Crystal	Symmetry	System	Functional	Calculated E_g [eV]	measured
gallium monoarsenide (GaAs)	-	-3% biaxial strain in the (001) plane, other dimensions held	DFT (LDA)	0.9	unstrained GaAs (F-43m): band gap 1.43 eV (bulk)
SrZrO3	Imma	+2.4% shear strain between [010] and [001]	DFT-PBEsol	3.6	-
ordered Zr0.5Ti0.5O2	Cmmm	+1% biaxial strain in the (001) plane	DFT (LDA)	2.1	unstrained Zr0.5Ti0.5O2 (alloy, Pbcn): band gap 3.65 eV (diffuse reflectance at room temperature)
ordered Ga0.5Al0.5Sb	P3m1	+2% biaxial strain in the (11-20) plane	DFT-PBEsol	0.0	-
HfZrO4	P-4m2	+3% uniaxial strain along [001], other dimensions held	DFT-PBE	4.3	-
SnTe2Zn	P-6m2	-	HSE06@PBE	0.5	-
Al2NbO8Ta	Cm	-1.2% biaxial strain in the (010) plane	HSE06@PBE	5.7	-
Cd5HgS6	P3m1	+2.25% shear strain between [0001] and [11-20]	DFT-PBEsol	0.6	-
Ti2CS2	I4/mmm	-	PBE+D3(BJ)	0.0	-
lithium indium disulfide (LiInS2)	R3m	-	RPBE	0.8	LiInS2 (orthorhombic wurtzite-type (beta-NaFeO2 type), Pna21): band gap 3.57 eV (single crystal, 300 K, optical absorption edge)
In2O8PV	Amm2	+3.6% biaxial strain in the (001) plane	HSEsol	4.3	-
Nb2Ru5Ta2Ti	P4/mmm	-	rSCAN	0.0	-
dipotassium telluride (K2Te)	Fm-3m	-	GW (G0W0@LDA)	3.5	-
TiGeO4	Pmmm	-2% uniaxial strain along [100]	DFT-PBE	1.4	-
GePd6Si2	P-62m	+1.5% uniaxial strain along [11-20], other dimensions held	DFT-PBEsol	0.0	-
ordered Zr0.75Ti0.25N	P4/mmm	+1.5% biaxial strain in the (001) plane	DFT-PBE	0.0	-